[r2SCAN meta-GGA] cubic pyrochlore Pb2Ta2O7, under 12 GPa: average electron effective mass = 0.90 m₀
[DFT (PBEsol)] W3Ge2Si4 (Cm), at 2 GPa: calculated band gap E_g = 0.00 eV
[DFT (PBEsol)] trigonal Si6Ge5Sn (P3m1, #156), ε_[0001] = -1%, uniaxial: unit cell dimension a = 3.979 Å, c lattice constant = 19.36 Å, theoretical density = 4.069 g cm⁻³, average nearest-neighbour interatomic distance = 2.405 Å, shortest Ge–neighbor distance in the first coordination shell = 2.391 Å, longest Ge bond length in the first coordination shell = 2.535 Å
[PBE+U] MnZnO2 (P3m1), spins alternating (10-11) planes: net magnetic moment μ = 0.00 μB per atom
[r2SCAN meta-GGA] hexagonal Co6TaGeSi (P-6, #174): density of electronic states g(E) within roughly 0.2 eV on either side of the Fermi level = 0.721 states/eV per atom, spin polarization near E_F = -60.93 %, highest spin magnetic moment among all atomic sites = 0.978 μB
[DFT (PBEsol)] hexagonal TaP (P-6m2, #187): density of electronic states g(E) within roughly 0.2 eV on either side of the Fermi level = 0.147 states/eV per atom
[r2SCAN meta-GGA] K2PbCuI6 (Fm-3m): average volume per atom = 40.9 Å³/atom
[DFT (PBE)] rhombohedral Ti2Si2MoC5 (R3m, #160): average volume per atom = 12.0 Å³/atom
[PET-MAD-S 1.6 (machine-learned potential)] MgCu5S3Se3 (P3m1) (remark: without LO-TO splitting): top zone-centre optical mode = 379 cm^-1
[PW91] tetragonal IrRh2Al (P4/mmm, #123) (remark: doubtful): density of electronic states g(E) within roughly 0.2 eV on either side of the Fermi level = 0.949 states/eV per atom
[DFT (PBEsol)] tetragonal NiO (P42/mmc, #131): average volume per atom = 9.6 Å³/atom [measured: NiO (Fm-3m): volume = 9.12 Å³/atom (diffraction)]
[HSE06@PBE] tetragonal HfZrS4 (I-4m2, #119): calculated lowest direct bandgap = 1.986 eV
[BLYP+D3] monoclinic CdZnCl4 (C2/m, #12) (remark: doubtful): harmonic mean of the directional hole effective masses = 1.458 m₀
[r2SCAN+D3(BJ)-ATM] rhombohedral Sn3Ge3As8 (R-3m, #166), under 1 GPa: average volume per atom = 23.8 Å³/atom
[rSCAN] trigonal ReMoWSe9 (P3m1, #156): formation energy per atom = 0.19 eV/atom
[r2SCAN+D3(BJ)] trigonal Cd2ZnCl6 (P-3m1, #164), ε_[11-20] = +3%, uniaxial: unit cell dimension a = 3.717 Å, c lattice constant = 17.39 Å, theoretical density = 3.932 g cm⁻³, average nearest-neighbour interatomic distance = 2.548 Å, shortest Cl–neighbor distance in the first coordination shell = 2.436 Å, longest Cl bond length in the first coordination shell = 2.639 Å
[r2SCAN+D3(BJ)] cubic K2NaAsCl6 (Fm-3m, #225): average electron effective mass = 0.55 m₀
[GW (G0W0 from LDA)] trigonal Y2InN3 (P-3m1, #164), under 15 GPa: calculated band gap E_g = 2.13 eV
[r2SCAN meta-GGA] tetragonal Sr2TiRuO6 (P4/mmm, #123), +3.6% biaxial strain parallel to (100): average volume per atom = 12.8 Å³/atom
[PET-OMat-S (machine-learned potential)] monoclinic Co6HfZr2Si6 (C2/m, #12), ε_[100] = -1.5%, uniaxial: strain-induced change in total energy = 2.445 meV/atom, applied uniaxial stress (σ > 0 for tension) = -3.901 GPa
[HSE06@PBE] monoclinic Mg2Cd2Se3Te (Cm, #8): calculated band gap E_g = 1.74 eV
[DFT (PBEsol)] rhombohedral LaSbRu2O6 (R32, #155): calculated band gap E_g = 0.00 eV
[DFT (PBEsol)] HfMoO5 (I4mm): formation energy per atom = -2.53 eV/atom
[DFT-LDA] tetragonal CdZnSe2 (P-4m2, #115): average volume per atom = 24.1 Å³/atom
[DFT (PBEsol)] tetragonal YNi2B2C (I4/mmm, #139): density of electronic states g(E) within roughly 0.2 eV on either side of the Fermi level = 0.501 states/eV per atom
[RPBE] monoclinic Mn2Rh2SbIn3 (Pm, #6), fixed Mn2Rh2SbBi3 cell: density of electronic states g(E) within roughly 0.4 eV on either side of the Fermi level = 0.708 states/eV per atom, highest spin magnetic moment among all atomic sites = 3.856 μB
[DFT (PBEsol)] L12 HfRh3, under 20 GPa: calculated band gap E_g = 0.00 eV [measured: HfRh3 (Cu3Au type, Pm-3m) at ambient pressure: band gap = 0 eV (a metal, no gap)]
[DFT (PBE)] monoclinic YAlO3 (C2/m, #12): theoretical density = 4.513 g cm⁻³, average nearest-neighbour interatomic distance = 1.981 Å, unit cell dimension a = 11.39 Å, unit-cell parameter b = 3.184 Å, c lattice constant = 6.869 Å, β (conventional cell) = 104.5 deg [measured: YAlO3 (orthorhombic perovskite, Pnma): density = 5.35 g/cm³]
[MACE-MPA-0 (machine-learned potential)] rhombohedral InGa2AlO6 (R3, #146): elastic stiffness c44 = 73.66 GPa, Poisson's ratio ν_H in the Hill approximation = 0.300, longitudinal acoustic velocity (polycrystalline average) = 7.002 km s⁻¹, transverse wave speed c_T in a polycrystalline solid = 3.745 km s⁻¹, Debye temperature from elastic wave velocities = 571.5 K
[rev-vdW-DF2] cubic Sc4Co7Ge6 (Im-3m, #229), +1.6% strain along [111], no Poisson relaxation: density of electronic states g(E) within roughly 0.4 eV on either side of the Fermi level = 0.589 states/eV per atom
[DFT (PBEsol)] trigonal Ti2Mo3Ni (P3m1, #156), under 10 GPa: average volume per atom = 14.2 Å³/atom
[MACE-MPA-0+D3(BJ) (machine-learned potential)] NaHTeO4 (P21/c): softest optical mode frequency at q = 0 (negative if unstable) = 40.20 cm^-1